Calculated properties

MgAuW3N5 (space group R3m) was studied in r2SCAN meta-GGA, where its shear modulus equals 152 GPa and its tensile modulus equals 387 GPa. rhombohedral Ru4TiHf2Ca (space group R-3m, No. 166) was studied in r2SCAN meta-GGA, where its crystal density equals 10.60 g/cm3, its signed distance to the hull of all other phases (positive above) equals 142 meV atom⁻¹, its E_coh equals 6.08 eV/atom and its electronic DOS g(EF) equals 0.37 per eV per atom. rhombohedral CeBa2N2 (space group R-3m, No. 166) was studied in r2SCAN+U, where its crystal density equals 5.56 g/cm3 and its electronic DOS g(EF) equals 0.47 per eV per atom. HfSn4O10 (space group Cmmm) was studied in r2SCAN meta-GGA, where its magnetic moment per atom equals 0.00 μB/atom. monoclinic In4O11N2 (space group P2/c, No. 13) was studied in rev-vdW-DF2, where its average volume per atom equals 13.3 A^3/atom. hexagonal Mg2Sc2NaB6 (space group P-6m2, No. 187) was studied in r2SCAN+rVV10, where its B0 equals 94 GPa. monoclinic Ga2MgCaLi2N4 (space group Pc, No. 7) was studied in HSEsol, where its magnetic moment per atom equals 0.00 μB/atom. Within r2SCAN meta-GGA, triclinic Pb13Cu2Pd11Zr13 (space group P1, No. 1) is found to have a heat of formation of -0.55 eV/atom. Within r2SCAN meta-GGA, cubic ReW3Zr2(310) (space group P4_332, No. 212) is found to have a surface energy γ of 3.27 J/m2. monoclinic Mo3Ta5AsSe15 (space group Cm, No. 8) was studied in r2SCAN+rVV10, where its largest atom-resolved magnetic moment equals 0.27 μ_B, its magnetic polarization J equals 0.00 T and its energy change from FM to the most stable non-FM ordering equals -14 meV per magnetic atom. Within HSE06+D3, monoclinic PtSeO3 (space group C2/m, No. 12) is found to have a theoretical Eg (direct) of 2.55 eV and a crystal density of 7.33 g/cm3. tetragonal Pt2Na2B (space group P4/mbm, No. 127) was studied in r2SCAN meta-GGA, where its heat of formation equals -0.42 eV/atom. Within r2SCAN meta-GGA, orthorhombic Cu2SrBa(001) (space group Pmmn, No. 59) is found to have an E_vac − EF of 2.38 eV. orthorhombic In3Cu2Co(001) (space group Cmmm, No. 65) (sites: 2) was studied in RPA, on RPBE's structures, where its RPA adsorption energy of CO equals -1.43 eV. Within r2SCAN meta-GGA, hexagonal W3Ti2N6 (space group P6_3/mcm, No. 193) is found to have a B0 of 286 GPa. monoclinic V2F9 (space group P2_1/c, No. 14) was studied in HSE06 hybrid DFT, where its theoretical band gap equals 4.03 eV. As measured, TlPd3 (I4/mmm) has a volume of 16.11 Å³/atom (diffraction). orthorhombic TlPd3 (space group Pmm2, No. 25) was studied in r2SCAN meta-GGA, where its average volume per atom equals 16.6 A^3/atom. orthorhombic Cu7Ni5 (space group Cmmm, No. 65) was studied in r2SCAN meta-GGA, where its average volume per atom equals 11.0 A^3/atom. Within r2SCAN meta-GGA, wolframite-type gallium tantalate(011) is found to have a surface energy γ of 1.16 J/m2. triclinic Sn14Al27AgTe14 (space group P1, No. 1) was studied in HSEsol, where its magnetic moment per atom equals 0.00 μB/atom. Zn4In3Ga3As6Te4 (space group P1) was studied in r2SCAN+rVV10, where its average volume per atom equals 26.4 A^3/atom. trigonal Hf3In2N4 (space group P-3m1, No. 164) was studied in r2SCAN meta-GGA, where its average volume per atom equals 15.1 A^3/atom. trigonal InSbSe (space group P3m1, No. 156) was studied in r2SCANh, where its magnetic moment per atom equals 0.00 μB/atom. trigonal SnNi6W (space group P-3m1, No. 164) was studied in r2SCAN meta-GGA, where its magnetic moment per atom equals 0.00 μB/atom. As measured, CuS2 (pyrite type, Pa-3) has a density of 4.24 g/cm³. Within r2SCAN+rVV10, tetragonal copper disulfide (space group P-42_1m, No. 113) is found to have a crystal density of 3.91 g/cm3, a signed distance to the hull of all other phases (positive above) of 59 meV atom⁻¹, an E_coh of 3.58 eV/atom and an electronic DOS g(EF) of 0.62 per eV per atom. The (201) surface of MnAg5In2 (space group Pmm2) was studied in r2SCAN meta-GGA, where its surface energy γ equals 0.85 J/m2. Within r2SCAN meta-GGA, the point defect O_{i} in tetragonal Cu3YSr2O6 (space group P4/mmm, No. 123) is found to have a binding energy for single-O insertion of 1.21 eV, a V(host + one O atom) − V(host) of -0.6 Å^3, a change in total cell magnetisation on addition of one oxygen atom of 0.00 μ_B and an absolute value of the volume change upon addition of a single oxygen atom of 0.6 Å^3. Within HSE06 hybrid DFT, tetragonal Sr2O3 (space group I4_1/amd, No. 141) is found to have a heat of formation of -2.22 eV/atom. Within r2SCAN+rVV10, rhombohedral NbSc15Bi12Ca16S20 (space group R3m, No. 160) (remark: the magnetic order is undecided) is found to have a magnetic moment per atom of 0.03 μB/atom. The point defect Cu_{Zn} in orthorhombic AlZnPS (space group Pna2_1, No. 33) was studied in r2SCAN, against HSE06's band edges, where its donor ionization energy equals 3.12 eV, its Cu acceptor ionization energy equals 1.20 eV and its deepest defect level measured from the nearest band edge equals 1.20 eV. The point defect V_{S}^0 in monoclinic ThCu2K2S4 (space group C2/m, No. 12) was studied in r2SCAN meta-GGA, where its total magnetic moment difference (cell with one vacancy minus perfect cell) equals 0.00 μ_B. orthorhombic Ti3BO (space group Pmn2_1, No. 31) was studied in DFT (PBEsol), where its magnetic moment per atom equals 0.00 μB/atom.